First-principles data

NiAgCu₂ (P-3m1); PBEsol; cell parameter a 2.625 angstrom; lattice parameter c 8.417 angstrom; D_calc 9.706 g/cm^3; mean distance to the closest neighbouring atom 2.508 angstrom
HfSiO₄ (Ima2); PBE; formation energy from the elements -3.0 eV/atom [measured: HfSiO4 (I41/amd): formation enthalpy -2050 kJ/mol (powder, 298 K, drop solution calorimetry)]
Ba5Ge3H (I4/mcm); PBE+D3(BJ); formation energy from the elements -0.6 eV/atom
MgSnO₂ (P4mm), on the lattice of CdSnO2; PBE+rVV10L (remark: doubtful); electron band mass 0.40 m₀
ZrSe2, sheet; PBE; electron affinity χ 5.1 eV
Li8SnO6 (R-3), +2% biaxial strain in the (10-10) plane; PBEsol; lattice parameter c 15.58 angstrom; D_calc 3.325 g/cm^3; mean distance to the closest neighbouring atom 1.938 angstrom; shortest O–neighbor distance in the first coordination shell 1.881 angstrom; longest O–X distance (X = first-shell neighbor) 2.148 angstrom; strain perpendicular to the (10-10) plane -1.188 % [measured: unstrained Li8SnO6 (R-3): a = 5.46, c = 15.28 Å (X-ray diffraction)]
Ta₃Fe₂NiC (Fd-3m); PBE; cell parameter a 11.33 angstrom
Fe₂PtPd (Cmmm); LDA; DOS within ~0.2 eV of EF 0.662 states/eV per atom; average Fermi velocity 4.272 10⁵ m/s; spin polarization around the Fermi energy -46.58 %; maximum local spin moment 2.874 Bohr magnetons
AgInCl₄ (C2/m); HSE06@PBE; computed direct band gap 3.366 eV
M'-GdTaO₄; CHGNet 0.3.0 (machine-learned potential) (remark: without LO-TO splitting); highest phonon wavenumber at q = 0 (without LO–TO splitting) 772 1/cm
Rh3Pb2S2 (R-3m); r²SCAN; formation energy from the elements -0.5 eV/atom
ZrTa₂C₃ (P-3m1), +3.6% biaxial strain in the (0001) plane; r²SCAN; DOS within ~0.4 eV of EF 0.266 states/eV per atom; E(ε) − E(0) 52.54 meV/atom; half-trace of the in-plane stress tensor (compression negative) 19.42 GPa